DFT results

We ran optB88-vdW on orthorhombic TaMo₂Si₆ [No. 21] (remark: doubtful: it includes the strain energy of another functional's geometry) and found that its E_f is -0.30 eV/atom.
We ran DFT-LDA on monoclinic MgHgS₁₀ [No. 12] (remark: doubtful: it includes the strain energy of another functional's geometry) and found that its E_f is -0.14 eV/atom.
When orthorhombic HfZrTi₂Se₈ [No. 35] is calculated with SevenNet-0+D3(BJ) (machine-learned potential), the E_f is -1.10 eV/atom.
When orthorhombic Sb₂Se₃ [No. 58] is calculated with SevenNet-0+D3(BJ) (machine-learned potential), the E_f is -0.29 eV/atom. In the lab, Sb2Se3 (phase not stated) shows a formation enthalpy of -133 kJ/mol (298.15 K, derived from enthalpy of mixing at 935 K, liquid mixing calorimetry).
When tetragonal LaPd₂Ge₂ [No. 139] is calculated with DFT (PBE), the E_f is -0.83 eV/atom.
When MgCu2O3 [Cmc21] is calculated with MACE-MPA-0 (machine-learned potential), the E_f is -1.25 eV/atom.
When alpha-quartz GeO2 [P3221] is calculated with DFT (PBEsol) (remark: doubtful: it includes the strain energy of another functional's geometry), the E_f is -1.63 eV/atom. In experiments on GeO2 (P3221), the formation enthalpy is -550 kJ/mol, or -1.9 eV/atom (298 K, thermochemical tables).
When cubic Ba₄ZrSn₃O₁₂ [No. 229] is calculated with DFT (PBE), the E_f is -2.47 eV/atom.
When tetragonal PbAl₂ZrO₆ [No. 121] is calculated with DFT (PBE) (remark: doubtful: it includes the strain energy of another functional's geometry), the E_f is -2.52 eV/atom.
When rhombohedral Cu₆InAuS₄ [No. 148] is calculated with r2SCAN meta-GGA (remark: doubtful: it includes the strain energy of another functional's geometry), the E_f is 0.00 eV/atom.
We ran LAK on rhombohedral Y₂Ni₂BiSb [No. 160] (remark: doubtful: it includes the strain energy of another functional's geometry) and found that its E_f is -0.69 eV/atom.
When ScNbGe2 [Amm2] is calculated with rSCAN (remark: doubtful: it includes the strain energy of another functional's geometry), the E_f is -0.42 eV/atom.